DFT results

formula  symmetry  case  functional  remark  result  measured
tetragonal BaSrZrTaO₆  P4/nmm  strained +2.25% in shear between [001] and [110]  DFT-PBEsol  -  density of states within about 0.4 eV of the Fermi level 0.189 states/eV per atom; energy relative to the unstrained cell 1.463 meV/atom; shear stress 1.485 GPa  -
rhombohedral potassium copper sulfide (KCu₃S₂)  R3̄m  -  r2SCAN-L  doubtful: the gap is so narrow that the bands may be crossed or inverted  computed band gap 0.1 eV  KCu3S2 (C2/m): band gap = 1.46 eV (powder, UV-vis absorption)
Cs2CeI6  P-3m1  -  DFT-r2SCAN  doubtful  hole mass (harmonic mean over directions) 1.042 m_e  -
TaWMo2Co12  P-6m2  -  SCAN+rVV10  -  net moment 0.4 μB per atom  -
GaIn5As3Sb3  Pmm2  +3.6% uniaxial strain along [100], other dimensions held  N12  -  energy relative to the unstrained cell 9.734 meV/atom; uniaxial stress, positive in tension 2.775 GPa  -
tetragonal Ag₄Bi₃SbO₄S₄  I4mm  -  DFT-PBEsol  -  computed smallest direct gap 0.802 eV  -
rhombohedral MgB₂GeO₆  R3̄  -  HSE06+BSE  -  binding energy of the lowest direct exciton 0.875 eV; energy of the lowest bright exciton 5.973 eV; onset of strong absorption (10 per μm) 5.840 eV; reflectance at 589 nm 8.943 %; refractive index at 589 nm 1.853  -
tetragonal cadmium orthogermanate (Cd₂GeO₄)  I4/mmm  with the lattice vectors of Pb₂GeO₄  DFT-r2SCAN  -  reflectance at 589 nm 18.89 %; refractive index at 589 nm 2.446; extinction coefficient at 589 nm 0.434; refractive index at 193 nm 1.804; extinction coefficient at 193 nm 0.911  -
monoclinic rubidium lanthanum bismuth sulfide (Rb₂LaBiS₄)  P2/m  at 1 GPa  rSCAN  -  computed smallest direct gap 2.502 eV  -
orthorhombic ordered Ba₀.₂₅Sr₀.₇₅O₂  Pmm2  strained +1.12% in shear between [001] and [100]  GW (G0W0 from PBEsol)  -  computed smallest direct gap 5.280 eV; median energy of the optical transitions 12.25 eV  -
monoclinic ordered In₀.₈Ga₀.₂Sb₀.₄As₀.₆  Cm  +1% biaxial strain parallel to (100)  DFT-r2SCAN  -  volume 30 Å³ per atom  -
monoclinic barium aluminum zirconium oxide (BaAl₂ZrO₆)  P2₁/c  -  PET-OMat-S (machine-learned potential)  -  volume 14 Å³ per atom  -